Calculations on trigonal SrZn2Sb2 (#164) (ε_[11-20] = +3%, uniaxial) with WC (remark: doubtful) yield a density of states within about 0.2 eV of the Fermi level of 0.057 states/eV per atom.
With DFT (LDA), we obtain for hexagonal molybdenum mononitride (#194) a density of states within about 0.2 eV of the Fermi level of 0.401 states/eV per atom.
With MS2, we obtain for a sheet of GeZrBi2Br2 (on the lattice of HfZrBi2Br2) (remark: doubtful) a density of states within about 0.2 eV of the Fermi level of 0.477 states/eV per atom.
Calculations on orthorhombic NaScHf2O6 (#25) with DFT-PBE (remark: doubtful) yield a hole mass (harmonic mean over directions) of 1.802 m_e.
Calculations on tetragonal Hf4SnGeSi2O16 (#115) with DFT-PBE yield a lattice constant a of 6.706 Å, a lattice constant c of 6.300 Å, a density of 7.136 g/cm³, a mean distance to the nearest neighbour of 1.809 Å, a shortest distance from Si to its first shell of neighbours of 1.648 Å and a longest distance from Si to its first shell of neighbours of 1.658 Å.
When Si3N4 (P63/m) is measured, the formation enthalpy is -828 kJ/mol (powder, 298.15 K, fluorine combustion calorimetry). With WC, we obtain for β-silicon nitride a formation energy of -1.34 eV per atom.
With revPBE, we obtain for tetragonal SnCO4 (#82) an electron effective mass of 0.68 electron masses.
Calculations on tetragonal Cd2ZnTe3 (#119) with DFT-PBEsol yield a lattice constant a of 4.486 Å, a lattice constant c of 19.11 Å, a density of 5.812 g/cm³, a mean distance to the nearest neighbour of 2.728 Å, a shortest distance from Te to its first shell of neighbours of 2.659 Å and a longest distance from Te to its first shell of neighbours of 2.802 Å.
Calculations on monoclinic SnGe3SSe3 (#6) (ε_[001] = +3%, uniaxial) with DFT (LDA) yield a volume of 22.4 Å³ per atom.
Calculations on rhombohedral Ca3Mg3Gd2 (#166) with PET-OMat-S (machine-learned potential) yield a bulk modulus of 26 GPa.
With MACE-MPA-0 (machine-learned potential), we obtain for Mg5SeTe4 (R3m) (remark: without LO-TO splitting) a highest zone-center phonon of 276 cm⁻¹.
With DFT-PBEsol, we obtain for monoclinic RbAlPBr (#9) a calculated band gap of 1.97 eV.
With HSE06@PBE, we obtain for trigonal ordered Ga0.5Al0.5N (#156) ((0001) plane strained biaxially by +2%) a calculated smallest direct gap of 3.924 eV.
Calculations on zinc aluminate spinel with MACE-MPA-0 (machine-learned potential) yield a lowest optical phonon at the zone centre (negative if imaginary) of 179.0 cm⁻¹.
Calculations on rhombohedral TiNiSi4 (#166) with DFT-PBEsol yield a formation energy of -0.42 eV per atom.
Calculations on orthorhombic RuIrNiCu (#25) (ε_[100] = -1.5%, uniaxial) with DFT-PBE yield a lattice constant a of 2.646 Å, a lattice constant b of 3.744 Å, a lattice constant c of 5.188 Å, a density of 13.43 g/cm³, a mean distance to the nearest neighbour of 2.573 Å and a shortest distance from Ni to its first shell of neighbours of 2.574 Å.
Calculations on hexagonal ordered Hf0.5Zr0.5N (#187) with DFT-r2SCAN yield a density of states within about 0.2 eV of the Fermi level of 0.254 states/eV per atom and a mean Fermi velocity of 4.715 10⁵ m/s.
Calculations on a sheet of GeNBr (on the lattice of SnNBr) with DFT-PBE yield a calculated smallest direct gap of 1.034 eV.
With rev-vdW-DF2, we obtain for W2MoNbTe8 (P3m1) (at 4 GPa) (remark: doubtful) a density of states within about 0.4 eV of the Fermi level of 0.270 states/eV per atom.
Calculations on tetragonal YSc2InN4 (#119) with PET-MAD-S 1.6+D3(BJ) (machine-learned potential) yield an energy relative to the I4/mmm order of -14.26 meV/atom.
When MgFe2O4 (Fd-3m) is measured, the volume is 10.43 Å³/atom (diffraction). With MACE-MPA-0 (machine-learned potential), we obtain for magnesioferrite (magnesium ferrite) (remark: not the ground state) a volume of 11.4 Å³ per atom.
Calculations on monoclinic PbGeSb2TeSe4 (#8) with HSE06@PBE yield a calculated band gap of 0.43 eV.
Calculations on quartz-type BPO4 (P3121) with AM05 yield a calculated band gap of 7.18 eV.
Calculations on rock-salt CdS (Fm-3m) with DFT-PBE yield an energy relative to the wurtzite structure of 135.8 meV/atom.
Experiment gives NaCl (Fm-3m) at ambient pressure a band gap of 8.8 eV (single crystal, approximate, from Wannier-Mott exciton series limit). Calculations on rock-salt sodium chloride (#225) (at 1 GPa) with GW (G0W0 from PBE) yield a calculated band gap of 8.27 eV.
Calculations on trigonal YLuO3 (#156) with SevenNet-l3i5+D3(BJ) (machine-learned potential) yield a lowest optical phonon at the zone centre (negative if imaginary) of 115.9 cm⁻¹.
Calculations on orthorhombic W2CoPtP2 (#31) (ε_biax = -1.5% in the (001) plane, all other strains zero) with revPBE yield a density of states within about 0.4 eV of the Fermi level of 0.604 states/eV per atom.
With DFT-PBEsol, we obtain for CoCuGe2 (Pmn21) (+1% biaxial strain in the (100) plane) a volume of 13.6 Å³ per atom.
Experimentally, PbS0.5Se0.5 (alloy, Fm-3m) at ambient pressure has a band gap of 0.33 eV (300 K). Calculations on Pb2SSe (P4/mmm) (at 2 GPa) with HSEsol yield a calculated smallest direct gap of 0.549 eV.
Calculations on SnGe3O8 (P2) with HSE06@PBE yield a calculated band gap of 3.37 eV.
With PET-MAD-S 1.6+D3(BJ) (machine-learned potential), we obtain for Ga2TeSe (P63mc) (-1.5% biaxial strain in the (0001) plane) (remark: without LO-TO splitting) a highest zone-center phonon of 302 cm⁻¹.
Calculations on trigonal In3AlPAs3 (#156) with PBE+D3 (remark: without LO-TO splitting) yield a highest zone-center phonon of 409 cm⁻¹.